Calculated properties

According to r2SCAN+rVV10, Sb10Te3 (space group No. 166) has a density of states within about 0.4 eV of the Fermi level of 0.181 states/eV per atom.

According to DFT-PBEsol, In3P2Sb (space group No. 119) (at 3 GPa) (remark: without LO-TO splitting) has a highest zone-center phonon of 318 cm⁻¹. Experiment gives In3P2Sb (alloy, F-43m) a highest zone-centre phonon of 295 cm⁻¹ (film, room-temperature Raman scattering).

According to r2SCAN+rVV10, CdSb4Te7 (space group No. 164) has a formation energy of -0.18 eV per atom.

At the HSE06@PBE level, Mg2HgSeTe2 (space group No. 119) (+2.4% biaxial strain in the (001) plane) shows a calculated smallest direct gap of 1.571 eV.

At the PBE+U level, KLaMnO4 (space group P4/nmm) shows a lattice constant a of 3.840 Å and a lattice constant c of 13.32 Å.

At the DFT-PBE level, AuCuIn (space group No. 194) (remark: doubtful: it includes the strain energy of another functional's geometry) shows a formation energy of 0.00 eV per atom.

At the DFT (LDA) level, Ge3Si (space group No. 115) shows a calculated smallest direct gap of 0.551 eV.

According to r2SCAN+D3(BJ), Al4PAs3 (space group No. 25) (+0.75% biaxial strain in the (001) plane) (remark: doubtful) has an electron effective mass of 0.30 electron masses.

According to r2SCAN+rVV10, boron oxide (space group No. 167) has an electron effective mass of 0.68 electron masses.

According to DFT-PBE, RuSi2 (space group No. 225) (on the lattice of CoSi2) has a lowest optical phonon at the zone centre (negative if imaginary) of 379.2 cm⁻¹.

At the PET-OMAD-S (machine-learned potential) level, Hf8C3N3 (space group C2/m) (-2% biaxial strain in the (001) plane) shows an energy relative to the unstrained cell of 14.75 meV/atom and a mean in-plane stress, positive in tension of -9.123 GPa.

According to DFT-PBEsol, LuScSi2O7 (space group C2) (at 8 GPa) has a hole mass (harmonic mean over directions) of 2.745 m_e.

According to DFT-r2SCAN, beta-tin-type indium antimonide (space group No. 119) (-0.8% biaxial strain in the (001) plane) has a density of states within about 0.2 eV of the Fermi level of 0.386 states/eV per atom, a mean Fermi velocity of 12.41 10⁵ m/s and a mean in-plane stress, positive in tension of -1.048 GPa.

At the DFT-PBEsol level, Ru2CoNiSi8 (space group No. 8) (+2% uniaxial strain along [010]) shows a lattice constant a of 12.41 Å, a lattice constant b of 3.839 Å, a lattice constant c of 6.917 Å, a density of 5.512 g/cm³, a mean distance to the nearest neighbour of 2.314 Å and a shortest distance from Si to its first shell of neighbours of 2.255 Å.

At the PET-MAD-S 1.6 (machine-learned potential) level, Ruddlesden-Popper Ba3Zr2S7 (space group No. 139) (-1.6% biaxial strain in the (001) plane) shows a volume of 26.3 Å³ per atom. Measurements on unstrained Ba3Zr2S7 (I4/mmm) find a volume of 26.55 Å³/atom (295 K, diffraction).

At the DFT-PBE level, Pt2P (space group No. 129) shows a density of 14.75 g/cm³, a mean distance to the nearest neighbour of 2.319 Å, a lattice constant a of 3.966 Å, a lattice constant c of 6.029 Å and a mean distance from the P site to its 9 nearest neighbours of 2.649 Å.